crystal	symmetry	system	method	atomic volume [A^3/atom]	lab value
Co7Hf4Ge6	Im-3m, no. 229	at 5 GPa	PBEsol	13.3	-
Zn3Mo	Pm-3m, no. 221	-	PBEsol	13.8	-
Ag2LiSbI6	P4/m, no. 83	-	PBE+D3(BJ)	34.8	-
Rb2Pd3Te4	Fddd	-	PBE	33.3	-
SiGe	P-3m1, no. 164	-	PBEsol	21.3	-
CdMgS2	R3m	-	AM05	24.3	-
ZrSiO4	Cmmm, no. 65	-	PET-OMAD-S (machine-learned potential)	10.3	ZrSiO4 (I41/amd): volume 10.94 Å³/atom (diffraction)
Ni	-	-	LDA	10.0	volume 10.94 Å³/atom (diffraction)
Zn2CdMgO4	P3m1, no. 156	-	SevenNet-l3i5 (machine-learned potential)	13.5	-
Ag	-	-	PBE+D2	17.4	volume 17.05 Å³/atom (293 K, diffraction)
AlTaAs	C2, no. 5	-	PBE	16.6	-
Cd2CaP2	P-3m1, no. 164	-	PBEsol	21.7	volume 22.28 Å³/atom (diffraction)